compound, symmetry, case, theory, remark, volume per atom [Å³/atom], expt.
hexagonal Au1 Ni1 Sn1, P-62m, under biaxial strain of +0.8% in the (11-20) plane, r²SCAN, -, 17, -
IrN, F-43m, -, HSE06, -, 12, -
tetragonal Bi4 I2 Ru1, I4/m, -, HSE06+D3, -, 34, -
triclinic C6H14N4O4Te2, P-1, -, vdW-DF3-opt1, -, 11, -
C5FeO5, C2/c, at 2 GPa, rVV10, -, 13, C5FeO5 (C2/c) at ambient pressure: volume 16.01 Å³/atom (diffraction)
orthorhombic La4 S2 Sb1 Si1, Imma, -, r²SCAN, -, 29, -
monoclinic Co1 Ni2 Pt1 Si4, Pm, uniaxially strained by -2% along [100], GFN1-xTB (tight binding), doubtful: it relaxed to a cell whose proportions differ from the given one's by over 8%, 14, -
rhombohedral Na1 O3 Ru1, R-3c, -, MACE-MPA-0 (machine-learned potential), not the ground state, 11, -
monoclinic Ge2 In1 O7 Sc1, C2, "100% unlike-species pairs, C2 ordering", PBEsol, -, 13, -
cubic Ba2 Cu1 O6 U1, Fm-3m, -, optB88-vdW+U, -, 15, -
LaY5Bi6, C2/m, -, PET-OMAD-S (machine-learned potential), -, 31, -
tetragonal Ge1 Li1 Zr1, I4/mmm, -, PET-OMat-S (machine-learned potential), -, 18, -